DFT results

1. ScPb2BiO6 (P2_1/c), (010) surface plane, 11.7 Å slab: r2SCAN meta-GGA computed smallest valence-to-conduction band gap at the same k-point 1.396 eV
2. FrAuSe (Cmcm), (100) surface plane, 14.6 Å slab: HSE06 hybrid DFT computed smallest valence-to-conduction band gap at the same k-point 2.324 eV
3. PtTeSe4 (P-1), two-dimensional (2D) nanosheet, 2-layer: HSE06+D3(BJ) computed smallest valence-to-conduction band gap at the same k-point 0.994 eV
4. aluminium oxide (C2/c): HSEsol computed smallest valence-to-conduction band gap at the same k-point 6.442 eV [expt.: Al2O3 (α (sapphire), R-3c): band gap 8.8 eV]
5. Rb2LiCoCl6 (P-3m1), (11-20) surface, 13.7 Å film: HSE06 hybrid DFT computed smallest valence-to-conduction band gap at the same k-point 3.257 eV
6. CoVO4 (C2/m), (100) surface plane, 11.0 Å slab: HSE06 hybrid DFT computed smallest valence-to-conduction band gap at the same k-point 2.930 eV
7. SrAg2GeS4 (Pmn2_1): HSEsol computed smallest valence-to-conduction band gap at the same k-point 2.555 eV
8. yttrium orthotantalate (Pmn2_1), (100) surface plane, 7.1 Å slab: HSE06 hybrid DFT computed smallest valence-to-conduction band gap at the same k-point 4.946 eV [expt.: bulk YTaO4 (C2/c): optical gap 5.0 eV (single crystal, absorption edge from Tauc plots of polarized transmittance)]
9. Cs3Rb2AuBi2 (R-3m), (10-10) surface plane, 5.5 Å slab: DFT (PBEsol) (remark: doubtful: the gap is so narrow that the bands may be crossed or inverted) computed smallest valence-to-conduction band gap at the same k-point 0.075 eV
10. RbMgSbBr6 (P312): HSEsol computed smallest valence-to-conduction band gap at the same k-point 3.786 eV
11. NaH3O2 (Pbca), two-dimensional (2D) nanosheet, 2-layer: HSE06+D3 computed smallest valence-to-conduction band gap at the same k-point 5.748 eV
12. SrScCuSSe2 (Cmcm): HSE06 hybrid DFT computed smallest valence-to-conduction band gap at the same k-point 2.017 eV